| Compound | Space group | System | Theory | Remark | Result | measured |
|---|---|---|---|---|---|---|
| CoAu2Ag | C2/m | +1.6% uniaxial strain along [100] | DFT (PBEsol) | - | magnetic moment 0.43 Bohr magnetons per atom | - |
| Zn<sub>4</sub>MgCaAs<sub>4</sub> | P2/m | -3.6% isotropic strain within the (001) plane | PBEsol+D3(BJ) | - | min. optical phonon freq. at Γ (imag. as negative) 57.31 cm^-1 | - |
| TiHfO<sub>4</sub> | P4/mmm | - | SevenNet-l3i5 (machine-learned potential) | - | V/N 10.2 A^3/atom | - |
| InAg<sub>2</sub> | P6<sub>3</sub>/mmc | - | rev-vdW-DF2 | - | formation energy 0.00 eV atom⁻¹ | - |
| ScMgSe<sub>2</sub>I | I-4m2 | at a pressure of 3 GPa | DFT-LDA | - | min. optical phonon freq. at Γ (imag. as negative) -28.79 cm^-1 | - |
| Zn<sub>5</sub>S<sub>4</sub>Te | I-4m2 | +1.5% equibiaxial strain in (001), other strain components zero | DFT (PBEsol) | - | calculated E<sub>gap</sub> 0.99 eV | - |
| SnGe3Te4 | Pm | - | rev-vdW-DF2 | - | ρ<sub>calc</sub> 6.050 g/cc; mean nearest-neighbor separation 2.814 angstrom; cell length a 4.580 angstrom; lattice parameter b 4.264 angstrom; c-axis lattice parameter 11.90 angstrom; conventional unit cell angle β 91.05 degrees | - |
| GaLiSiO<sub>4</sub> | C2/m | - | r2SCAN meta-GGA | - | V/N 9.4 A^3/atom | GaLiSiO4 (R3): volume = 11.64 Å³/atom (diffraction) |
| PdNiAg2 | Pmmm | +1.6% biaxial strain in the (010) plane | r2SCAN meta-GGA | - | mean density of states in a window of roughly ±0.2 eV centred on E<sub>F</sub> 0.674 states/eV per atom; spin polarization around the Fermi energy -56.15 %; largest local magnetic moment (spin contribution) 0.859 μ_B | - |
| GeBi<sub>4</sub>Te<sub>7</sub> | P-3m1 | +2% isotropic strain within the (0001) plane | rev-vdW-DF2 | - | cell length a 4.477 angstrom; c-axis lattice parameter 23.46 angstrom; ρ<sub>calc</sub> 7.346 g/cc; mean nearest-neighbor separation 3.103 angstrom; distance from bismuth to the closest atom in its first coordination shell 3.100 angstrom; longest Bi–neighbour distance in the first coordination sphere 3.292 angstrom | unstrained GeBi4Te7 (P-3m1): a = 4.353, c = 23.939 Å (300 K, powder XRD); unstrained GeBi4Te7 (hexagonal, P-3m1): density = 7.61 g/cm³ |
| Ba2GeMoO6 | P4/mmm | - | DFT (PBE) | - | ρ<sub>calc</sub> 6.678 g/cc; mean nearest-neighbor separation 2.175 angstrom; cell length a 4.020 angstrom; c-axis lattice parameter 8.298 angstrom; avg. NN distance at the Ge site (6 neighbors) 2.051 angstrom | - |
| GaTe | - | sheet, on the lattice of GaSe | MACE-MPA-0 (machine-learned potential) | - | min. optical phonon freq. at Γ (imag. as negative) 45.29 cm^-1 | - |
| Ag4Te3 | R-3m | - | PET-OMat-S (machine-learned potential) | - | Hill shear modulus 10.28 GPa; E<sub>VRH</sub> 29.10 GPa; c<sub>11</sub> 70.23 GPa; c<sub>12</sub> 54.07 GPa; c<sub>13</sub> 49.55 GPa; c<sub>33</sub> 70.11 GPa | - |
| Ga<sub>2</sub>Ge<sub>4</sub>O<sub>11</sub> | P-1 | - | r2SCAN+D3(BJ) | - | V/N 14.2 A^3/atom | - |
| Al<sub>2</sub>Sn | Immm | - | DFT (PBE) | - | V/N 20.8 A^3/atom | - |
| ReWS<sub>2</sub>Te<sub>2</sub> | P-6m2 | - | rev-vdW-DF2 | - | formation energy -0.18 eV atom⁻¹ | - |
| GeZrO3 | Amm2 | - | DFT (PBE) | - | V/N 14.5 A^3/atom | - |
| MoNbTa<sub>2</sub>Se<sub>8</sub> | Imm2 | - | PBE+D3(BJ) | - | longest Mo–neighbour distance in the first coordination sphere 2.551 angstrom | - |
| AuAg2Br3 | Cmcm | - | DFT (PBEsol) | - | formation energy -0.27 eV atom⁻¹ | - |
| NaSi | C2/c | +1.6% biaxial strain in the (001) plane | DFT (PBE) | - | CBM effective mass 0.29 m_e | - |
| BiSbSe3 | R3m | +0.5% biaxial strain in the (0001) plane | PET-OMAD-S+D3(BJ) (machine-learned potential) | - | min. optical phonon freq. at Γ (imag. as negative) 52.77 cm^-1 | - |
| ZrTiCa<sub>2</sub>O<sub>6</sub> | P4/mmm | - | DFT (PBEsol) | doubtful | harmonic mean of the directional hole effective masses 1.252 m_e | - |
| W<sub>2</sub>S<sub>3</sub>Te | P3m1 | - | r2SCAN meta-GGA | - | calculated E<sub>gap</sub> 0.53 eV | - |
| Sn<sub>2</sub>AlLiP<sub>4</sub> | I-4 | at a pressure of 3 GPa | DFT (PBE) | - | V/N 22.4 A^3/atom | - |